Computed values

We ran HISS on orthorhombic CuBiS2 [Pnma] (1.5 GPa) and found that its calculated lowest direct band-gap energy E_dir is 1.809 eV. Measurements on CuBiS2 (Pnma) at ambient pressure find a band gap of 1.65 eV (approximate value).
We ran DD-r2SCANH on MgO [P42/mnm] and found that its calculated lowest direct band-gap energy E_dir is 7.195 eV. Experiment gives MgO (rocksalt, Fm-3m) a band gap of 7.77 eV (300 K).
When trigonal HgZn2S2Te [P3m1] is calculated with QSGW, the calculated lowest direct band-gap energy E_dir is 1.214 eV.
We ran r2SCAN+D3(BJ) on monoclinic ordered Al2Se1.5S1.5 [Cm] (under uniaxial strain of -1% in the [001] direction) and found that its calculated lowest direct band-gap energy E_dir is 1.969 eV.
We ran HSE06+D3 on monoclinic hafnium trisulfide [P2_1/m] (under uniaxial strain of +4.5% in the [010] direction) and found that its calculated lowest direct band-gap energy E_dir is 2.160 eV, its E_strained − E_unstrained is 18.29 meV per atom and its tension-positive uniaxial stress is 6.266 GPa. Measurements on HfS3 (monoclinic ZrSe3-type, P21/m) find a smallest direct gap of 2.3 eV (nanostructure, UV-vis-NIR absorption).
When tetragonal Ga2AlAs3 [I-4m2] is calculated with GW (G₀W₀@r2SCAN), the calculated lowest direct band-gap energy E_dir is 1.977 eV.
When rhombohedral ordered Sn0.25Ge0.375Si0.375 [R3m] is calculated with HSE06 hybrid DFT (remark: doubtful), the calculated lowest direct band-gap energy E_dir is 0.204 eV.
When tetragonal gallium niobate [I-4] (under uniaxial strain of +1% in the [110] direction) is calculated with DD-RSH-CAM, the calculated lowest direct band-gap energy E_dir is 9.428 eV.
When RbCuS [Cmcm] is calculated with MS-PBEl, the calculated lowest direct band-gap energy E_dir is 1.990 eV.
We ran CAM-B3LYP on trigonal HfSnSSe3 [P3m1] (4 GPa) and found that its calculated lowest direct band-gap energy E_dir is 4.659 eV.
When trigonal Ba3Mg2Cu2P4 [P-3m1] (at the lattice parameters of Ba3Mg2Cu2As4) is calculated with Hartree-Fock, the calculated lowest direct band-gap energy E_dir is 6.361 eV.
We ran HSE06 hybrid DFT on tetragonal CsRbTe [P4/nmm] (-1.5% biaxial strain parallel to (001)) and found that its calculated lowest direct band-gap energy E_dir is 2.642 eV.
We ran DFT-LDA on rhombohedral ScKTe2 [R3m] and found that its calculated lowest direct band-gap energy E_dir is 1.048 eV.
When tetragonal YBiV2O8 [I-4m2] is calculated with HSE06 hybrid DFT, the calculated lowest direct band-gap energy E_dir is 4.511 eV. Experimentally, Bi0.5Y0.5VO4 (alloy, I41/amd) has a band gap of 2.7 eV (diffuse reflectance onset).
We ran HSE06 hybrid DFT on trigonal ordered Mg0.5Zn0.5S [P3m1] (under uniaxial strain of +1% in the [1-100] direction) and found that its calculated lowest direct band-gap energy E_dir is 3.620 eV.
When cubic aluminum nitride [Fm-3m] (+1% equibiaxial strain in (001), other strain components zero) is calculated with WC, the calculated lowest direct band-gap energy E_dir is 5.247 eV. Experimentally, AlN (F-43m) has a smallest direct gap of 5.93 eV (film, spectroscopic ellipsometry).
When monoclinic BaSrHf3Se8 [Cm] (at the lattice parameters of BaSrHf3S8) is calculated with DD-r2SCANH, the calculated lowest direct band-gap energy E_dir is 2.154 eV.
We ran DD-r2SCANH on rhombohedral zinc germanium nitride [R-3m] (+1% biaxial strain parallel to (10-10)) and found that its calculated lowest direct band-gap energy E_dir is 2.182 eV. Experiment gives unstrained ZnGeN2 (Pna21) a band gap of 3.2 eV.
When rhombohedral MgPb3Se3Te [R3m] (at the lattice parameters of CdPb3Se3Te) is calculated with DFT (PBEsol), the calculated lowest direct band-gap energy E_dir is 1.333 eV.
We ran HSE06 hybrid DFT on Sr3Ga3Ge2SbO14 [P321] (+3% biaxial strain in the (0001) plane) and found that its calculated lowest direct band-gap energy E_dir is 4.920 eV.
We ran DFT (PBEsol) on rhombohedral Cd5SSeTe3 [R3m] (under uniaxial strain of +1.6% in the [0001] direction) (remark: doubtful: the gap is so narrow that the bands may be crossed or inverted) and found that its calculated lowest direct band-gap energy E_dir is 0.040 eV.
When tetragonal ZrSnTe4 [I-4] (at the lattice parameters of TiSnTe4) is calculated with HISS+SOC, the calculated lowest direct band-gap energy E_dir is 1.276 eV.
We ran HISS+SOC on chalcopyrite CuGaS2 [I-42d] (-2% uniaxial strain along [110]) and found that its calculated lowest direct band-gap energy E_dir is 2.913 eV, its E_strained − E_unstrained is 2.543 meV per atom and its tension-positive uniaxial stress is -2.190 GPa. When unstrained CuGaS2 (I-42d) is measured, the band gap is 2.53 eV.
We ran HSE06 hybrid DFT on monoclinic Cu2HgSnSTe3 [Cm] (remark: doubtful) and found that its calculated lowest direct band-gap energy E_dir is 0.451 eV.
When rhombohedral barium hexafluoronickelate(IV) [R-3] is calculated with HSE06 hybrid DFT, the calculated lowest direct band-gap energy E_dir is 4.295 eV.
When rhombohedral ordered In0.2Al0.8P [R3m] is calculated with SOGGA, the calculated lowest direct band-gap energy E_dir is 1.965 eV.
When trigonal YGa4BN6 [P3m1] is calculated with GW (G₀W₀@PBE), the calculated lowest direct band-gap energy E_dir is 2.701 eV.
We ran r2SCAN0 on orthorhombic Zn3S2Se [Cmc2_1] and found that its calculated lowest direct band-gap energy E_dir is 4.170 eV.
We ran HSE06 hybrid DFT on rhombohedral AgYSSe [R3m] and found that its calculated lowest direct band-gap energy E_dir is 3.194 eV.
When cubic NbRuAs [F-43m] is calculated with SCAN, the calculated lowest direct band-gap energy E_dir is 1.868 eV.
We ran HSE06 hybrid DFT on CsNiH [Cmcm] (remark: doubtful) and found that its calculated lowest direct band-gap energy E_dir is 0.666 eV.
We ran r2SCAN meta-GGA on orthorhombic Ag2TiSeTe2 [Cmc2_1] and found that its calculated lowest direct band-gap energy E_dir is 0.444 eV.